Calculated properties

* Zr3NbC4 (R-3m), neutral C vacancy defect (next to 3 Nb and 3 Zr), supercell size: 32 atoms: DFT (PBEsol) density of electronic states g(E) within roughly 0.4 eV on either side of the Fermi level 0.261 states/eV per atom
* alpha-quartz beryllium fluoride (P3121): DFT-LDA computed minimum direct energy gap 8.318 eV
* AlGa2SbAs2 (P3m1): DFT (PBEsol) (remark: doubtful: the cell and its end members may not have kept one structure) formation energy referenced to the P3m1 phases of Ga3SbAs2 and Al3SbAs2 -3.576 meV per atom
* Ni8Ag2Cu2SnSb3 (I4/mmm): DFT-LDA (remark: doubtful: the cell and its end members may not have kept one structure) formation energy referenced to the P4/mmm phases of Ni4AgCuSn2 and Ni4AgCuSb2 0.455 meV per atom
* Ta2WMo2 (Fmmm), (010) surface, 4.6 Å film: DFT (PBEsol) surface energy 3.0 J/m^2
* K2PtS2 (C2/m), Cu substituting for Pt, 1 in 7: DFT-LDA net μ_spin per cell 1.001 μ_B, highest spin moment of any atom 0.309 μ_B
* MgCd4S4Te (I-4m2): WC conduction-band effective mass 0.11 m_e
* indium monosulfide, P on the S site in a sheet, 5.56% P-doped: DFT (r2SCAN) ionization potential 6.4 eV
* In2Ga2AlSb5 (R3m), (11-20) surface, 9.0 Å film: DFT (r2SCAN) EA 3.9 eV
* bismuth oxysulfide (I4/mmm), (100) facet, 7.6 Å thick film: DFT (PBEsol) computed band gap Eg 1.6 eV
* RuNiGe2 (Pmn21), (010) facet, 5.7 Å thick film: DFT (PBEsol) vacuum work function 4.6 eV
* Sn4As3 (R-3m): DFT (PBE) atomic volume 26 Å³/atom [experimental value: volume = 24.76 Å³/atom (diffraction)]